Computed values

With DFT (PBE), we obtain for Ca2ZrSnO6 [P4/mmm, tetragonal] a theoretical density of 4.676 g/cm^3, an average nearest-neighbour interatomic distance of 2.201 Å, a unit cell dimension a of 4.104 Å, a unit-cell parameter c of 8.140 Å and a ⟨d⟩ from the Ca site to its 12 NNs of 2.894 Å.
With DFT (PBE), we obtain for sodium metasilicate [Cmc2_1, orthorhombic] a theoretical density of 2.542 g/cm^3, an average nearest-neighbour interatomic distance of 1.862 Å, a unit cell dimension a of 10.62 Å, a cell length b of 6.155 Å, a unit-cell parameter c of 4.878 Å and a ⟨d⟩ from the Na site to its 4 NNs of 2.369 Å. In the lab, it shows a density of 2.614 g/cm³ and a = 10.43, b = 6.02, c = 4.81 Å (diffraction, on the paper's own axes).
With DFT (PBE), we obtain for NiPdSi2 [P2_1/m, monoclinic] a theoretical density of 6.713 g/cm^3, an average nearest-neighbour interatomic distance of 2.351 Å, a unit cell dimension a of 5.443 Å, a cell length b of 3.399 Å, a unit-cell parameter c of 5.917 Å and a β (conventional cell) of 90.47 °.
Calculations on ErNbMo2 [P2/m, monoclinic] with DFT (PBEsol) yield a theoretical density of 10.69 g/cm^3, an average nearest-neighbour interatomic distance of 2.751 Å, a unit cell dimension a of 2.811 Å, a cell length b of 4.480 Å, a unit-cell parameter c of 5.638 Å and a β (conventional cell) of 98.29 °.
Calculations on Cd2HgZnS4 [P3m1] (P3m1 order with 10% unlike pairs) with DFT (PBEsol) yield a theoretical density of 5.465 g/cm^3, an average nearest-neighbour interatomic distance of 2.450 Å, a unit cell dimension a of 4.038 Å and a unit-cell parameter c of 26.64 Å.
Calculations on alpha-Sn [Fd-3m] (+0.5% biaxial strain in the (001) plane) with DFT (PBEsol) yield a theoretical density of 5.656 g/cm^3, an average nearest-neighbour interatomic distance of 2.829 Å, a minimum first-shell distance around Sn of 2.829 Å, a distance from tin to the furthest atom in its first coordination sphere of 2.829 Å and a strain component in the direction normal to (001) of -0.518 %. As measured, unstrained Sn (α, Fd-3m) has a density of 5.8 g/cm³ (293 K).
Calculations on GaLuO3 [Cm, monoclinic] with DFT (PBE) (remark: doubtful: the cells may differ in a second way, such as a distortion that only some of them made, so their differences needn't come from the stated change) yield a theoretical density of 8.358 g/cm^3, an average nearest-neighbour interatomic distance of 2.033 Å, a unit cell dimension a of 12.78 Å, a cell length b of 3.046 Å, a unit-cell parameter c of 6.155 Å and a β (conventional cell) of 103.8 °. In experiments on GaLuO3 (phase not stated), the density is 8.8 g/cm³.
With PBE+D3(BJ), we obtain for BiSbSTe2 [R3m, rhombohedral] a theoretical density of 6.971 g/cm^3, an average nearest-neighbour interatomic distance of 2.927 Å, a unit cell dimension a of 4.197 Å, a unit-cell parameter c of 28.95 Å and a ⟨d⟩ from the Bi site to its 6 NNs of 3.151 Å.
With rev-vdW-DF2, we obtain for Ti2SbP2 [P6_3/mmc, hexagonal] a theoretical density of 4.734 g/cm^3, an average nearest-neighbour interatomic distance of 2.496 Å, a unit cell dimension a of 3.468 Å, a unit-cell parameter c of 18.82 Å and a ⟨d⟩ from the Ti site to its 3 NNs of 2.395 Å.
Calculations on L21 MnNi2Ge (under uniaxial strain of +3% in the [001] direction) with DFT (PBEsol) yield a theoretical density of 8.721 g/cm^3, an average nearest-neighbour interatomic distance of 2.475 Å, a minimum first-shell distance around Ge of 2.475 Å, a distance from germanium to the furthest atom in its first coordination sphere of 2.475 Å and a ⟨ε_⊥⟩ of -1.495 %.
With DFT (PBE), we obtain for LaScTa2Se8 [Cm] a theoretical density of 5.718 g/cm^3, an average nearest-neighbour interatomic distance of 2.543 Å, a unit cell dimension a of 19.19 Å, a cell length b of 5.082 Å, a unit-cell parameter c of 7.049 Å and a β (conventional cell) of 95.74 °.
Calculations on TeMo3O12 [Pm, monoclinic] with rev-vdW-DF2 yield a theoretical density of 5.028 g/cm^3, an average nearest-neighbour interatomic distance of 1.803 Å, a unit cell dimension a of 3.857 Å, a cell length b of 3.755 Å, a unit-cell parameter c of 13.85 Å and a β (conventional cell) of 90.61 °.